DFT results

beta-MoSi2 in P6222, (0001) surface, 6.6 Å film by HSE06 -> workfunction 4.19 eV [measured: MoSi2 (I4/mmm): work function = 4.73 eV]
orthorhombic WMo2 (100) surface in Fmmm, thickness t = 4.7 Å by PBEsol -> workfunction 4.17 eV
tetragonal BaAl4 (100) surface in I4/mmm, thickness t = 6.8 Å by PBE -> workfunction 3.62 eV
tetragonal Fe2CoO3 (001) surface in I4/mmm, thickness t = 6.3 Å by PBE -> workfunction 3.39 eV
orthorhombic SrPbCuO3 (100) surface in Imm2, thickness t = 5.3 Å by PBEsol -> workfunction 3.00 eV
CsCl-type NiAl (110) surface, thickness t = 12.3 Å by LDA -> workfunction 4.84 eV [measured: work function = 4.81 eV (CsCl structure (B2), (110) face, photoemission low-energy cutoff)]
bcc Fe in Im-3m, (001) surface, 4.2 Å film by PBEsol -> workfunction 3.94 eV [measured: work function = 4.67 eV ((001) face)]
NbMnGe4, (100) film, ~8 Å slab cut parallel to {001} of the tetragonal parent structure, with Pb occupying the outermost Ge sites by PBE -> workfunction 4.23 eV